We ran HSEsol on P substituting for Se (next to 3 Sb) in a sheet of BiSbSe3 (1 in 21) (remark: doubtful) and found that its VBM depth below vacuum is 5.9 eV.
In experiments on Mg0.25Zn0.75S (alloy, P63mc), the band gap is 3.95 eV (film, 300 K, optical transmission). When the ordered Mg₀.₂₅Zn₀.₇₅S(112̄0) surface (P3m1) (thickness t = 9.6 Å) is calculated with GLLB-SC, the calculated band gap E_g is 4.8 eV.
We ran HSE06 on an atomically thin sheet of CdI2-type NiO₂ (1-layer) and found that its calculated band gap E_g is 3.0 eV.
We ran PBE on the WN(101̄0) surface (P6₃mc) (thickness t = 10.0 Å) and found that its density of states within about 0.4 eV of the Fermi energy is 0.601 states/eV per atom.
We ran PBE on the lonsdaleite Ge(0001) surface (film thickness: 13.4 Å, termination: H) and found that its WF is 4.3 eV.
We ran PBEsol on the point defect Geᵢ× in GeSb₂Se₄ (R3̄m) (biaxial ε_∥ = +1.5%, (0001) plane in the ordered lattice's basis, cell size 28 atoms) and found that its maximum host-atom displacement Δr_max is 0.631 Å.
When the point defect P(Al)× (next to 1 As and 3 P) in Ga₂AlPAs₂ (Pm) (simulation box of 24 atoms) is calculated with PBEsol+D3(BJ), the calculated energy gap between occupied and unoccupied states is 0.000 eV.
Measurements on bulk MoTe2 (P63/mmc) find a smallest direct gap of 1.03 eV (room-temperature photoluminescence). We ran PBE on an atomically thin sheet of 3R-MoTe₂ (3 layers thick) and found that its calculated lowest direct bandgap is 0.967 eV.
We ran PBEsol on the ThGe₂(110) surface (I4₁/amd) (thickness t = 7.1 Å) and found that its WF is 3.9 eV.
We ran PET-MAD-S 1.6 (machine-learned potential) on Ge₂BiSbTeSe₄ (Cm) and found that its formation energy is -0.2 eV/atom.
We ran PBE on Li₂CuMo₂O₈ (P1̄) and found that its bulk elastic modulus is 51 GPa.
When an atomically thin sheet of NbWS₄ is calculated with PBEsol, the cell length a is 3.235 Å, the unit-cell parameter b is 5.617 Å and the geometric thickness (center to center of the outermost atoms) is 3.126 Å.